First-principles data

GGA-PBEsol predicts that IrPdO2 (R-3m, rhombohedral) (remark: without LO-TO splitting) has an ω_max(Γ) of 674 cm^-1. rVV10 predicts that Na2RuCl6 (R-3, rhombohedral) (remark: without LO-TO splitting) has an ω_max(Γ) of 310 cm^-1. SevenNet-0 (machine-learned potential) gives TaRu5Si4 (P4/mmm, tetragonal) (+0.75% biaxial strain in the (110) plane) (remark: without LO-TO splitting) an ω_max(Γ) of 349 cm^-1. HSE predicts that RaCaPd2O6 (P3m1, trigonal) (remark: without LO-TO splitting) has an ω_max(Γ) of 659 cm^-1. GGA-PBEsol predicts that InGa6P7 (R3m) (+2% biaxial strain in the (0001) plane, other dimensions held) (remark: without LO-TO splitting) has an ω_max(Γ) of 372 cm^-1. PET-OMat-S+D3(BJ) (machine-learned potential) gives GeH3Cl (chlorogermane) (Cmc2_1, orthorhombic) (at 3 GPa) (remark: without LO-TO splitting) an ω_max(Γ) of 2192 cm^-1. LDA gives Pb3SnS2Se2 (Cmmm, orthorhombic) (at 6 GPa) (remark: without LO-TO splitting) an ω_max(Γ) of 243 cm^-1. GGA-PBEsol predicts that Ag2ZnGeS3Te (Cm, monoclinic) (remark: without LO-TO splitting) has an ω_max(Γ) of 356 cm^-1. GGA-PBEsol predicts that ordered Si0.5Ge0.5 (P-6m2, hexagonal) (remark: without LO-TO splitting) has an ω_max(Γ) of 461 cm^-1. Experimentally, Si0.5Ge0.5 (diamond-type random alloy, Fd-3m) has a highest zone-centre phonon of 490 cm⁻¹ (film, 300 K, Raman scattering). PET-OMAD-S (machine-learned potential) predicts that W2TaAl (P42/mmc) (remark: without LO-TO splitting) has an ω_max(Γ) of 338 cm^-1. PET-OMat-S (machine-learned potential) gives CaAuAgGe2 (I-4m2) (on the lattice of CaAuCuGe2) (remark: without LO-TO splitting) an ω_max(Γ) of 289 cm^-1. r²SCAN gives RbAgI2O6 (Pm) (remark: without LO-TO splitting) an ω_max(Γ) of 800 cm^-1.